DFT results

Hf3Os2RhP3 (space group Amm2) was studied in r²SCAN, where its formation energy per atom equals -1.05 eV per atom.
Within r²SCAN, EuCdSi (space group P-62m) is found to have a ρ_calc of 6.93 g/cm^3, an atomization energy per atom of 3.11 eV per atom and a N(EF) of 0.18 per eV per atom.
NaAg4GaO4 (space group C2221) was studied in r²SCAN, where its formation energy per atom equals -0.89 eV per atom.
Within r2SCAN+U, Li3Co5O8 (space group R-3m) is found to have a ρ_calc of 5.24 g/cm^3 and an energy above the lowest-energy combination of other phases of 54 meV/atom.
Within r²SCAN, Eu2PBr2 (space group P-3m1) (remark: the magnetic order is undecided) is found to have a largest atomic magnetic moment of 6.57 μB, a saturation magnetic polarisation Js of 0.96 T, an absolute value of the spin polarization at EF of 100 % and an energetic preference for ferromagnetism over the lowest-lying alternative ordering of 0.0 meV per magnetic atom.
CsYHgSe3 (space group Cmcm) was studied in r2SCAN+rVV10, where its net spin moment equals 0.00 Bohr magnetons per atom.
Measurements on ZnV2O6 (C2/m) find a highest zone-centre phonon of 914 cm⁻¹ (powder, Raman). Within PBEsol, harmonic, ZnV2O6 (space group I4/mmm) is found to have a PBEsol frequency of the lowest zone-center optical mode (imaginary given as negative) of -8 1/cm, an ω_max(Γ) (PBEsol, no NAC) of 1030 1/cm, a lowest cell-doubling zone-boundary phonon frequency from PBEsol (imaginary frequencies given as negative) of -9 1/cm and a maximum phonon frequency (PBEsol) of 1038 1/cm.
Experimentally, IrS2 (Pnma) has a formation enthalpy of -138 kJ/mol, or -0.4768 eV/atom. IrS2 (space group Fd-3m) was studied in r²SCAN, where its formation energy per atom equals -0.31 eV per atom.
Ba2PtTiO5 (space group Pmm2) was studied in HSE, where its calculated minimum vertical gap between the valence and conduction bands equals 2.49 eV and its ρ_calc equals 7.76 g/cm^3.
Within GGA-PBEsol, Dy2Ga5Al2Ge5 (space group P1) (remark: 4f moments left out) is found to have a net spin moment of 0.00 Bohr magnetons per atom.
Within r²SCAN, scheelite ThGeO4 is found to have a high-frequency dielectric constant ε∞ (r2SCAN) of 4.11.
Sr4CaGaSi2 (space group I4/mcm) was studied in r²SCAN, where its largest atomic magnetic moment equals 0.48 μB, its saturation magnetic polarisation Js equals 0.00 T, its absolute value of the spin polarization at EF equals 0.0 % and its energetic preference for ferromagnetism over the lowest-lying alternative ordering equals -3.3 meV per magnetic atom.
Within r2SCAN linear response, mean field, Na3Fe2O4 (space group C2221) (transition: Curie) is found to have a MFA Curie temperature from linear-response Jij of 714 K.
AcI3 (space group P63/m) was studied in r2SCAN+rVV10, where its ρ_calc equals 6.01 g/cm^3 and its energy above the lowest-energy combination of other phases equals -306 meV/atom.
Pb2OsBr6 (space group P21/c) was studied in r2SCAN+rVV10, where its net spin moment equals 0.00 Bohr magnetons per atom.
Within r²SCAN, Be5GeO4N2 (space group P-4m2) is found to have a formation energy per atom of -2.18 eV per atom.